K4CrO4(NO3)2 (P21/c): theory against experiment

Volume
- lab: 15.70 Å³/atom (293 K, diffraction)
- calculated, r2SCAN: 15.41 Å³/atom